With PET-OMat-S (machine-learned potential), we obtain for FePd2Al4 (R-3m) an atomic volume of 14.9 A^3/atom.
With PET-OMAD-S+D3(BJ) (machine-learned potential), we obtain for S (P3₂21, #154) (remark: doubtful: it relaxed to a cell whose proportions differ from the given one's by over 8%) an atomic volume of 20.3 A^3/atom. In the lab, S (Fddd) shows a volume of 25.32 Å³/atom (diffraction).
Calculations on Ti2NbRu6Al3 (P-3m1) with DFT-r2SCAN yield an atomic volume of 14.1 A^3/atom.
Calculations on HfTi₂Si₂ (P4/mbm, #127) with PET-OMat-S (machine-learned potential) yield an atomic volume of 16.2 A^3/atom.
Calculations on TbIr₂B₂ (Fddd, #70) with PET-OMat-S (machine-learned potential) yield an atomic volume of 14.8 A^3/atom.
With DFT-r2SCAN, we obtain for Pt₂Pd₁₂CdAg (I4/mmm, #139) an atomic volume of 15.4 A^3/atom.
With SevenNet-l3i5 (machine-learned potential), we obtain for Co₇Ni (Immm, #71) an atomic volume of 10.8 A^3/atom.
With DFT-PBEsol, we obtain for L12 VRh₃ an atomic volume of 13.4 A^3/atom. As measured, VRh3 (Pm-3m) has a volume of 13.55 Å³/atom (diffraction).